Task: estimate the r2SCAN result for arsenopyrite-type RhP2 in P21/c.
Answer: effective mass of electrons at an angle of 5° to the crystallographic a axis 1.1 m_0, electron effective mass me* along the b direction 2.3 m_0 and me* at 5° from the ab-plane normal 2.9 m_0

Q: What does r2SCAN+rVV10 give for Rb2Au2PaTe4 in C2/m?
A: The enthalpy of formation is -0.87 eV atom⁻¹.

Task: estimate the r2SCAN+rVV10 result for monoclinic La6P2Te3S in C2/m.
Answer: L* (CIELAB colour) 52, a* -9, CIELAB b* -7 and chroma C* 12

Q: What does r2SCAN give for rhombohedral Y3Ni8Cu in R3m?
A: The zz component of the Cu electric-field-gradient tensor in its principal axis system is -0.58 ×10²¹ V/m², the EFG asymmetry parameter η at the Cu site is 0.00, the Cu NQCC (absolute value) is 3.08 MHz and the highest Cu NQR frequency is 1.54 MHz.

Q: What does r2SCAN give for NbFeGa in Imma?
A: The shear modulus of elasticity is 105 GPa, the Young modulus is 260 GPa, the transverse contraction ratio is 0.23, the D_calc is 8.39 g/cm^3, the incompressibility K is 162 GPa and the universal elastic anisotropy index is 0.07.

Q: What does r2SCAN give for orthorhombic ScHf3Co4 in Pmmm?
A: The ρλ along the worst axis is 16.3 ×10⁻¹⁶ Ω m² and the transport spin polarisation is 67 %.

Task: estimate the r2SCAN result for monoclinic BaNdInO4 in P21/c.
Answer: bulk modulus divided by modulus of rigidity 2.30, P-wave velocity VP 5.07 km s⁻¹, sound velocity vT (shear mode) 2.66 km s⁻¹, Debye velocity 2.98 km s⁻¹, T_Debye 352 K and lower limit of lattice thermal conductivity 0.91 W/mK

Task: estimate the r2SCAN result for tetragonal V5WRu4 in P4/mmm.
Answer: zz component of the W electric-field-gradient tensor in its principal axis system 16.3 ×10²¹ V/m² and EFG asymmetry parameter η at the W site 0.00

Task: estimate the r2SCAN+rVV10 result for Cu2HgSiTe2Se2 in C2.
Answer: splitting of the top two valence bands 0.06 eV

Task: estimate the HSE06 result for ZrNbO4 in I41md.
Answer: size of the largest magnetic moment inside any niobium atomic sphere 0.48 μ_B

Task: estimate the r2SCAN+rVV10 result for monoclinic Cs2PaI4Cl2 in C2/m.
Answer: magnetic moment per atom 0.11 μB per atom

Task: estimate the r2SCAN+U result for monoclinic Ba2CuTi2F14 in C2/c.
Answer: 2p orbital population per F atom (occupied states) 5.6 and DOS-weighted average of E − E_VBM over occupied F 2p states -2.68 eV

Task: estimate the r2SCAN+rVV10 result for triclinic C12H9Cl4NO in P-1.
Answer: energy above the ground-state hull 263 meV/atom, cohesive energy of the solid 4.85 eV atom⁻¹ and D_calc 1.70 g/cm^3

Q: What does r2SCAN give for monoclinic MgZr2Nb in C2/m?
A: The reflectance at 450 nm is 57 %, the reflectance at 550 nm is 63 %, the reflectance at 633 nm is 64 % and the reflectance at 650 nm is 63 %.

Task: estimate the r2SCAN result for tetragonal SrCa4Co2N4 in P4/ncc.
Answer: enthalpy of formation -0.84 eV atom⁻¹

Q: What does r2SCAN+U+rVV10 shifted to the HSE06 gap give for hexagonal FrCoBr3 in P63/mmc?
A: The ordinary refractive index at 589 nm is 1.90 and the n (E ∥ c, λ = 589 nm) is 1.93.

Task: estimate the r2SCAN shifted to the HSE06 gap result for α-MgH2 in P42/mnm.
Answer: ordinary refractive index at 589 nm 1.89 and n (E ∥ c, λ = 589 nm) 1.90
In the lab, it shows a refractive index of 1.95 (alpha, rutile type, at 589.3 nm, in the basal plane, optical measurement) and a refractive index of 1.96 (alpha, rutile type, at 589.3 nm, along c, optical measurement).

Q: What does r2SCAN give for tetragonal TaNi6Zn in P4/mmm?
A: The Ta-5d N(EF) per eV per Ta atom is 0.16, the Ni-3d N(EF) per eV per Ni atom is 0.61 and the Zn-3d N(EF) per eV per Zn atom is 0.008.

Task: estimate the r2SCAN result for tetragonal Sr2YPt4Sn3 in P-4m2.
Answer: ε′(633 nm) -1.9 and imaginary part of the dielectric function at 633 nm 11

Q: What does r2SCAN+U+rVV10 give for In4CrCl7 in C2/m?
A: The site-resolved magnetic moment (Cr) is 3.18 μ_B.

Task: estimate the r2SCAN result for monoclinic Ta2WMo8 in C2/m.
Answer: 5d orbital population per Ta atom (occupied states) 3.9, centre of gravity of the occupied Ta 5d states with respect to the Fermi energy -2.42 eV, 5d orbital population per W atom (occupied states) 4.8, centre of gravity of the occupied W 5d states with respect to the Fermi energy -2.93 eV, 4d orbital population per Mo atom (occupied states) 5.2 and centre of gravity of the occupied Mo 4d states with respect to the Fermi energy -2.73 eV

Q: What does r2SCAN+U give for monoclinic Ba3CuTa2O9 in C2/m?
A: The 2p orbital population per O atom (occupied states) is 5.1 and the DOS-weighted average of E − E_VBM over occupied O 2p states is -2.04 eV.

Task: estimate the r2SCAN result for orthorhombic Y5Co2Al2 in Pbam.
Answer: magnetic moment per atom 0.00 μB per atom

Task: estimate the r2SCAN result for trigonal LiAsTeO6 in P-31c.
Answer: energy above the ground-state hull 0.0 meV/atom, cohesive energy of the solid 4.01 eV atom⁻¹, D_calc 5.05 g/cm^3 and ΔHf (incl. SOC) -1.366 eV atom⁻¹

Q: What does r2SCAN+rVV10 shifted to the HSE06 gap give for monoclinic CsKAgSb in P21/m?
A: The zero-frequency electronic refractive index is 2.62, the high-frequency dielectric constant ε∞ is 6.85, the refractive index at 589 nm is 3.49, the long-wavelength refractive-index anisotropy is 0.371, the birefringence at 589 nm is 1.416 and the absorption threshold for vertical transitions at α = 1 μm⁻¹ is 2.04 eV.

Task: estimate the r2SCAN result for Zr9S2 in I41/amd.
Answer: ε′(633 nm) -1.4 and imaginary part of the dielectric function at 633 nm 23

Q: What does r2SCAN give for Ba2Pd3Sn4Bi in P-4m2?
A: The calculated band gap including spin-orbit coupling is 0.00 eV.

Task: estimate the r2SCAN+rVV10 result for C12H10BrCuN6 in P-1.
Answer: C11 19.2 GPa, C12 11.1 GPa, C13 9.8 GPa, C22 41.5 GPa, C23 29.9 GPa and C33 42.5 GPa

Q: What does r2SCAN give for tetragonal MgBeSn2P4 in I-4?
A: The C16 is -0.8 GPa.

Q: What does r2SCAN give for Mg5Bi in R32?
A: The hyperbolic window width is 0.00 eV and the mean interband ε″ (800–2500 nm) is 65.

Task: estimate the r2SCAN+rVV10 result for rhombohedral K2Ti(OH)6 in R-3.
Answer: 1s orbital population per H atom (occupied states) 0.3 and DOS-weighted average of E − E_VBM over occupied H 1s states -5.10 eV

Task: estimate the r2SCAN+rVV10 result for hexagonal La2PtSe in P63/mmc.
Answer: Fermi-level DOS including spin-orbit effects 0.27 per eV per atom